DFT-PBE gives the (010) surface of La2CdSi (Amm2) (9.1 Å film) a work function of 2.88 eV. optB88-vdW gives a 2D slab of trigonal HfSeTe (#156) (1L) a work function of 4.92 eV. DFT-PBE predicts that the (112̄0) surface of delafossite CoPdO₂ (#166) (thickness t = 5.6 Å) has a work function of 4.53 eV. Experimentally, CoPdO2 (R-3m) has a work function of 7.8 eV (single crystal, (0001) face, scanning tunnelling microscopy). DFT-PBEsol predicts that a thin film exposing the (001) face of Co₂MoB₄ (thickness ≈ 12 Å, Fe substituted for the outermost Co) has a work function of 4.71 eV. WC predicts that the (001) surface of rutile VO₂ (#136) (thickness t = 4.1 Å) has a work function of 4.47 eV. Experiment gives VO2 (P21/c) a work function of 4.81 eV. DFT-PBEsol gives the (010) surface of orthorhombic PdTiSi₂ (#31) (thickness t = 11.4 Å) a work function of 4.67 eV. DFT-PBE gives the (010) surface of ZrPtSi (Pnma) (3.9 Å film) a work function of 4.30 eV. DFT (r2SCAN) predicts that the (11-20) surface of MgMnMo2N4 (P-3m1) (7.1 Å film) has a work function of 4.21 eV. DFT-PBEsol gives the (11-20) surface of Co3Si2 (P-6m2) (5.6 Å film) a work function of 5.08 eV. DFT (LDA) gives Br-site Se in a sheet of Y₂C₂IBr (1 out of 4) (remark: doubtful) a work function of 4.44 eV. DFT-PBEsol predicts that the (100) surface of orthorhombic SnCu₃ (#59) (thickness t = 4.3 Å) has a work function of 4.54 eV. r2SCAN+D3(BJ)-ATM predicts that a 2D slab of trigonal PtSeTe (#156) (3L) (remark: doubtful) has a work function of 4.18 eV. rev-vdW-DF2 gives a 2D slab of tetragonal FeMnSe₂ (#115) (4L) a work function of 4.60 eV. DFT-PBE predicts that the (010) surface of orthorhombic Ti₂ZrN₃ (#71) (thickness t = 4.4 Å) has a work function of 2.61 eV. DFT (r2SCAN) gives the (100) surface of gamma-TiCu (P4/nmm) (4.7 Å film) a work function of 3.67 eV. DFT-PBEsol predicts that the (11-20) surface of HfZrC2 (R-3m) (6.6 Å film) has a work function of 3.24 eV. DFT-PBE predicts that the (110) surface of Cu2InAl3 (Fmm2) (4.3 Å film) has a work function of 4.23 eV. PBE+D3(BJ) predicts that a 2D slab of rhombohedral MoSeTe (#160) (4L) (remark: doubtful) has a work function of 5.32 eV. BLYP predicts that the (001) surface of Ru2Al3 (I4/mmm) (14.3 Å film) has a work function of 2.67 eV. AM05 predicts that the (001) surface of orthorhombic ZrSi₂ (#63) (thickness t = 9.2 Å) has a work function of 4.09 eV. When ZrSi2 (Cmcm) is measured, the work function is 3.8 eV (298 K). DFT-PBE predicts that the (110) surface of face-centered cubic Li (thickness t = 7.6 Å) has a work function of 2.36 eV. Experimentally, Li (bcc, Im-3m) has a work function of 2.9 eV (polycrystal, field emission). PW91 predicts that the (110) surface of tetragonal NiCoMn₂ (#123) (thickness t = 4.0 Å) has a work function of 4.41 eV. DFT (LDA) gives the (110) surface of cubic NbC (#216) (thickness t = 6.8 Å) a work function of 3.98 eV. Experiment gives NbC (Fm-3m) a work function of 3.8 eV. DFT-PBE gives the (010) surface of orthorhombic MoHf (#65) (thickness t = 9.8 Å) a work function of 4.10 eV.